Simulation summary

Formula; Symmetry; Case; Method; Volume per atom [Å³/atom]; experiment
tellurobismuthite (Bi2Te3); -; +3% strain applied along the [11-20] axis; rVV10; 36.5; unstrained Bi2Te3 (R-3m): volume 33.95 Å³/atom (diffraction)
MgAg2SiS4; I-42m; at 4 GPa; LDA; 19.5; -
tetragonal HfZr2TiO8; I-42m, No. 121; under biaxial strain of -1% in the (001) plane; r2SCAN; 10.9; -
hexagonal HfTe2; P63mc, No. 186; under biaxial strain of -1% in the (0001) plane; r²SCAN+rVV10; 30.9; -
YSc4GaN6; Pmmm; -; r2SCAN; 11.7; -
zinc blende PbS; -; -; N12-SX; 36.0; PbS (Fm-3m): volume 25.86 Å³/atom (120 K, diffraction)
monoclinic GaAl3As3Sb; Cm, No. 8; -; r2SCAN; 24.3; -
tetragonal Au5InGe; P4/mmm, No. 123; -; PBEsol; 18.4; -